Simulation summary

compound	space group	system	functional	remark	result	experiment
rock-salt YN	Fm-3m	-	DFT (PBEsol)	doubtful: the gap is so narrow that the bands may be crossed or inverted	calculated direct band gap 0.524 eV	smallest direct gap = 1.45 eV (powder, optical absorption edge)
Mg₃SeTe₂	I4̄m2	neutral vacant Mg site (Va_Mg) (next to 4 Te), 30-atom cell	LAK	-	calculated maximum bandgap in the neighbourhood of the Fermi energy 2.198 eV; calculated gap between the highest occupied and lowest unoccupied levels 0.583 eV	-
W₃S₅Te	Cm	freestanding sheet, 2 layers	PBE+D3(BJ)	doubtful	average electron effective mass 0.70 m0	-
SnSiO4	Cmmm	(010) surface, 12.9 Å film	DFT (PBE)	doubtful: it includes the strain energy of another functional's geometry	E_surf 1.01 J/m2	-
NaO₂	-	(010) slab, about 8 Å thick, with N for the outermost O	DFT (PBEsol)	-	avg. NN distance rNN 1.607 Å; vertical height h between the lowest and highest atoms 6.555 Å; nearest-neighbor distance between a substituted site and the rest of the film 1.227 Å	-
orthorhombic MoGe₂	-	neutral vacant Mo site (Va_Mo), 24-atom cell	DFT (PBE)	-	density of states N(E) averaged over approximately EF ± 0.4 eV 0.264 states/eV per atom	-
RbH₂PO₄	P2₁/m	-	DFT (PBE)	-	cell volume per atom 14.1 Å³/atom	volume = 13.58 Å³/atom (diffraction)
ordered W₀.₇₅Mo₀.₂₅S₁.₅Se₀.₅	Cm	freestanding sheet, 1 layer	HSE06@PBE	-	calculated band-gap energy 2.32 eV	-
ordered AlP₀.₅As₀.₅	P4̄m2	(100) slab, 6.0 Å film	DFT (PBE)	-	calculated band-gap energy 0.36 eV	-
Ta₃B₂Si	C2/m	-	DFT (PBE)	-	density of states N(E) averaged over approximately EF ± 0.4 eV 0.362 states/eV per atom	-
V₂H	I4₁/amd	N replacing H (N_H), 12.5% N	DFT (r2SCAN)	-	density of states N(E) averaged over approximately EF ± 0.4 eV 0.566 states/eV per atom	-
hcp Co	-	(0001) slab, 14.1 Å film	DFT (r2SCAN)	-	net magnetic moment μ 1.80 μB per atom	-